Relaxed structures from a DFT study of S on O's site in YOF (R-3m)

They can include metastable forms and reference structures, such as a clean host or a free molecule. Learned potentials proposed many of the starting structures, and made any amorphous part.

A periodic cell (F22O21SY22, charge +4), relaxed in r2SCAN with forces of up to 0.28 eV/Å left:
66
Lattice="7.5924 -6.5752 0 -7.5924 -2.1917 6.2998 -1.8981 -7.6711 -6.2998" pbc="T T T"
F 0.041 -8.9 -5.665
Y 3.424 -12.989 -4.646
Y 1.824 -9.792 -4.495
O 3.703 -10.936 -4.072
S -1.894 -7.498 -4.027
O 1.841 -7.61 -3.877
O -0.059 -10.992 -3.824
O -2.036 -8.797 -3.102
O -1.074 -6.484 -3.098
O 5.677 -9.861 -2.377
O -5.628 -9.9 -2.257
O -3.791 -6.572 -2.251
O 0.051 -13.205 -2.155
O 1.981 -9.917 -2.242
O 3.788 -6.58 -2.162
Y -0.03 -4.28 -1.874
Y 3.863 -10.982 -1.744
Y -5.612 -7.719 -1.746
Y 5.723 -7.664 -1.695
Y 0.199 -11.057 -1.597
Y -3.882 -11.042 -1.631
Y 2.058 -7.846 -1.612
Y -1.98 -7.474 -1.261
F 0.691 -6.227 -1.253
F -0.17 -8.813 -0.89
F -1.862 -11.646 -0.81
F -0.033 -2.271 -0.767
F -3.545 -8.913 -0.7
F -7.497 -8.822 -0.709
F -5.624 -12.097 -0.627
F 1.978 -12.056 -0.615
F 3.903 -8.799 -0.61
F -1.841 -5.381 -0.591
F -1.79 -14.123 0.639
F -5.409 -7.705 0.586
F 0.215 -4.526 0.581
F 3.425 -4.513 0.559
F 0.07 -10.89 0.723
F 1.889 -7.666 0.677
F -3.847 -10.923 0.789
F 5.836 -7.679 0.782
F -3.685 -4.366 0.764
F -1.843 -7.663 0.89
Y -7.251 -8.553 1.458
Y 0.086 -2.513 1.454
Y -1.898 -12.016 1.703
Y 0.063 -8.799 1.836
Y -5.557 -5.405 1.761
Y -3.68 -2.228 1.787
Y -3.741 -8.796 1.875
Y 1.834 -5.56 1.913
Y -1.855 -5.502 1.86
O -7.428 -6.51 2.213
O 1.986 -9.842 2.336
O -3.739 -6.586 2.35
O 3.74 -6.616 2.321
O -1.866 -9.854 2.353
O 0.007 -6.611 2.398
O -1.712 -3.348 2.403
O 0.039 -8.795 4.083
O -5.65 -5.521 4.087
O -1.86 -5.512 4.111
Y -3.739 -6.56 4.572
Y 0.02 -6.63 4.632
Y -5.642 -3.313 4.577
F -1.904 -7.658 5.708

A periodic cell (F22O21SY22, charge +3, atomic moments summing to 0.8 μB), relaxed in r2SCAN with forces of up to 0.19 eV/Å left:
66
Lattice="7.5924 -6.5752 0 -7.5924 -2.1917 6.2998 -1.8981 -7.6711 -6.2998" pbc="T T T"
F 0.123 -8.726 -5.707
Y 3.534 -13.009 -4.639
Y 1.864 -9.785 -4.555
O 0.018 -10.977 -3.993
O 3.729 -10.943 -4.047
S -1.762 -7.611 -3.914
O 1.872 -7.572 -3.903
O -0.778 -6.812 -2.909
O -1.923 -9.737 -2.358
O -0.027 -13.116 -2.288
O -5.639 -9.851 -2.3
O 1.928 -9.868 -2.273
O 5.672 -9.875 -2.319
O -3.822 -6.573 -2.245
O 3.858 -6.595 -2.202
Y -5.711 -7.635 -1.786
Y -0.02 -4.263 -1.796
Y -3.82 -10.992 -1.718
Y 3.809 -10.982 -1.732
Y 0.026 -10.935 -1.725
Y 5.755 -7.66 -1.708
Y 2.061 -7.783 -1.637
Y -2.135 -7.72 -1.305
F 1.517 -5.706 -1.074
F -7.528 -8.712 -0.774
F -5.628 -12.076 -0.672
F -1.911 -11.957 -0.703
F 1.862 -12.011 -0.694
F -0.026 -8.531 -0.75
F -1.77 -5.56 -0.673
F -0.018 -2.251 -0.669
F -3.844 -8.862 -0.581
F 3.899 -8.759 -0.617
F -5.524 -7.577 0.594
F 0.068 -4.483 0.642
F 3.582 -4.469 0.578
F -1.827 -14.226 0.684
F 0.006 -10.87 0.661
F 1.944 -7.658 0.685
F -3.74 -4.423 0.65
F -3.811 -10.939 0.778
F -1.927 -7.721 0.86
F -1.692 -1.011 0.869
Y -7.266 -8.573 1.411
Y 0.019 -2.494 1.628
Y -1.906 -12.044 1.718
Y -5.633 -5.407 1.72
Y 0.051 -8.785 1.794
Y 3.853 -8.772 1.755
Y -1.915 -5.529 1.787
Y 1.843 -5.532 1.782
Y -3.754 -8.8 1.868
O -1.854 -9.88 2.349
O 1.968 -9.833 2.281
O -7.499 -6.564 2.271
O -3.812 -6.585 2.325
O -0.014 -6.603 2.323
O 3.753 -6.565 2.283
O -1.862 -3.366 2.291
O -1.908 -5.501 4.031
O -5.695 -5.432 4.028
O 0.046 -8.775 4.055
Y -3.812 -6.559 4.553
Y -0.022 -6.568 4.581
Y -5.63 -3.275 4.557
F -1.901 -7.644 5.674
